Simulation summary

Within PBE, the yttrium scandium gallium nitride YSc3Ga2N6 (Pmm2) is found to have a volume of 11.6 Å³/atom.

SnSiO4 (Pc) (+4.5% biaxial strain in the (001) plane, other dimensions held) was studied in r2SCAN, where its mean biaxial stress (tension positive) equals 1.494 GPa.

Within PBEsol, the tungsten molybdenum oxide WMoO6 (P4cc) is found to have a lattice parameter along the a axis of 5.212 Å, a lattice constant c of 7.931 Å, a ρ_calc of 5.793 g cm⁻³ and an average distance from each atom to its closest neighbor of 1.818 Å.

B1 zinc oxide was studied in PBE+D3(BJ), where its E_form equals -1.34 eV atom⁻¹. When ZnO (wurtzite, P63mc) is measured, the formation enthalpy is -350.5 kJ/mol (298.15 K).

the ruthenium chromium molybdenum nitride RuCr2MoN4 (Pmm2) was studied in PW91, where its N(E) within ~0.2 eV of EF equals 0.611 states/eV per atom.

Within r2SCAN, SMoO6 (P4/mbm) is found to have a volume of 10.7 Å³/atom. Experiment gives SMoO6 (C2/c) a volume of 14.02 Å³/atom (diffraction).

Within HSE06@PBE, the zirconium tin oxide ZrSnO4 (C2) (+0.5% biaxial strain in the (001) plane) is found to have a computed min. direct gap of 4.347 eV.

Within r2SCAN+rVV10, Hf3ZrS8 (P-3m1) is found to have a directionally averaged hole effective mass (harmonic mean) of 0.767 m_e.